Within r2SCAN+D3(BJ), SrCaS₂ (P4/mmm, tetragonal) ((001) biaxial strain, ε = +1.5%) is found to have a computed lowest direct band-gap energy E_dir of 2.845 eV. WCo₃AlCu (I4/mmm, tetragonal) was studied in PBEsol, where its bulk modulus B_0 equals 220 GPa. K2BaTa2O7 (I4/mmm) (at 8 GPa) was studied in PBEsol, where its lowest q = 0 optical phonon frequency ν_opt (minus sign if imaginary) equals 72.83 cm^-1. BaCaOsO₆ (P3, trigonal) was studied in r2SCAN (remark: doubtful), where its harmonic mean of the directional hole effective masses equals 2.432 m0. In₂At₃ (I4₁/amd, tetragonal) was studied in r2SCAN, where its volume equals 41.7 A^3/atom. Within HSE06, Cu₂CdGeSe₃Te (Cm, monoclinic) is found to have an effective mass of electrons of 0.09 m0. Within SOGGA, AlB2-type HfB₂ (+2% axial strain in the [11̄00] direction) (remark: without LO-TO splitting) is found to have an ω_max(Γ) of 823 cm^-1. Within LDA, rock-salt InP (Fm-3m) (-2.25% uniaxial strain along [111]) is found to have a volume of 19.9 A^3/atom. Experiment gives unstrained InP (F-43m) a volume of 25.27 Å³/atom (diffraction). MgTiGa₂ (P4/mmm, tetragonal) was studied in PBEsol, where its formation enthalpy equals -0.35 eV atom⁻¹. Cs2NaFeCl6 double perovskite (Fm-3m) (+1.5% shear strain between [001] and [110]) was studied in HSE06, where its net magnetization equals 0.50 Bohr magnetons per atom. KTaO3 (Pm-3m) (+0.5% uniaxial strain along [110]) was studied in PET-OMat-S (machine-learned potential), where its volume equals 13.1 A^3/atom. In the lab, unstrained KTaO3 (Pm-3m) shows a volume of 12.69 Å³/atom (298 K, diffraction). YAlGe (P6̄2m, hexagonal) was studied in r2SCAN, where its volume equals 20.3 A^3/atom. As measured, YAlGe (Cmcm) has a volume of 20.31 Å³/atom (diffraction). Within HSE06, Cs2SrMnI4Br2 (I4/mmm) is found to have a formation enthalpy of -1.70 eV atom⁻¹. Within DD-RSH-CAM, CaPS₂Br (C2/m, monoclinic) is found to have a computed lowest direct band-gap energy E_dir of 1.534 eV. BaSr₃Ag₄P₂As₂ (Cm, monoclinic) was studied in PET-OMat-S (machine-learned potential), where its modulus of rigidity (Hill average) equals 30.49 GPa, its E_VRH equals 76.32 GPa, its maximum zone-centre vibrational frequency of the computational cell equals 254.8 cm^-1, its energy relative to the composition-weighted average of Sr₂Ag₂PAs and Ba₂Ag₂PAs in their P6̄m2 forms equals 3.707 meV atom⁻¹, its Poisson's ratio (Voigt–Reuss–Hill average) equals 0.251 and its polycrystalline longitudinal elastic wave velocity v_l equals 4.022 km s⁻¹. Within PET-OMAD-S (machine-learned potential), Ca₂ZnY (P4mm, tetragonal) is found to have a lowest q = 0 optical phonon frequency ν_opt (minus sign if imaginary) of 91.10 cm^-1. Within LDA, Zr₄P₂Se₃S (Pm, monoclinic) (-0.75% axial strain in the [100] direction) (remark: doubtful) is found to have a near-Fermi-level density of states (DOS, window half-width ≈ 0.2 eV) of 0.371 states/eV per atom. Au2AlGaS4 (I-4) was studied in HSE06, where its volume equals 21.0 A^3/atom. Within PBEsol, Sc₄PtAg₃ (P4/mmm, tetragonal) is found to have a lowest q = 0 optical phonon frequency ν_opt (minus sign if imaginary) of 55.53 cm^-1. Within LDA, Sr₂Sc₂O₅ (C2/m, monoclinic) (external pressure of 5 GPa) is found to have a computed energy gap of 3.18 eV. Within PBEsol, V₅Mo (Cmmm, orthorhombic) is found to have a lowest q = 0 optical phonon frequency ν_opt (minus sign if imaginary) of 155.2 cm^-1. Sc₂IrNi₃ (R3̄m, rhombohedral) was studied in PBEsol, where its ρ_0λ within the basal plane equals 9.864 10⁻¹⁶ Ω m², its c-axis resistivity–mean free path product equals 10.12 10⁻¹⁶ Ω m², its Poisson's ratio (Voigt–Reuss–Hill average) equals 0.320, its polycrystalline longitudinal elastic wave velocity v_l equals 5.531 km s⁻¹, its polycrystalline transverse sound velocity equals 2.844 km s⁻¹ and its θ_D from the mean sound velocity equals 393.9 K. Within MS-B86bl, W6IrAl (Pm-3) is found to have a formation enthalpy of -0.06 eV atom⁻¹. Within r2SCAN, Ta₂Nb₃Bi (Amm2, orthorhombic) is found to have an average distance from Ta to its 8 nearest neighbors of 2.913 Å. Within HSE06, BaPt2Cd2 (I4/mmm) (at 3 GPa) is found to have a lowest q = 0 optical phonon frequency ν_opt (minus sign if imaginary) of 71.18 cm^-1. Within SevenNet-0 (machine-learned potential), MgCdZnS₃ (R3m, rhombohedral) (ε = +2% along [112̄0], all other strain components zero) is found to have a strain energy of 2.381 meV atom⁻¹ and an applied uniaxial stress (σ > 0 for tension) of 1.625 GPa. InSn (P4/mmm, tetragonal) (-2% axial strain in the [100] direction) was studied in HSE06 (remark: doubtful: the k-mesh, or the interpolation on it, may be too coarse; without LO-TO splitting), where its ω_max(Γ) equals 83 cm^-1. ZrNi₂Si₂ (I4/mmm, tetragonal) (external pressure of 5 GPa) was studied in LDA, where its volume equals 12.8 A^3/atom. Measurements on ZrNi2Si2 (I4/mmm) at ambient pressure find a volume of 13.61 Å³/atom (diffraction). Ga₃PAsSb (Cm, monoclinic) was studied in HSE06, where its computed lowest direct band-gap energy E_dir equals 1.181 eV. GdLaON (P2/m, monoclinic) was studied in SevenNet-l3i5 (machine-learned potential) (remark: doubtful: the cell and its end members may not have kept one structure), where its energy relative to the composition-weighted average of GdLaO₂ and GdLaN₂ in their R3̄m forms equals -40.60 meV atom⁻¹. Within PBEsol, CdCoCu₄O₆ (Pmm2, orthorhombic) (remark: not the ground state; without LO-TO splitting) is found to have an ω_max(Γ) of 555 cm^-1. Zr₃S₂Se₄ (P3̄m1, trigonal) ((0001) biaxial strain, ε = +1%) was studied in GFN1-xTB (tight binding) (remark: doubtful: it relaxed to a cell whose proportions differ from the given one's by over 8%), where its volume equals 23.7 A^3/atom.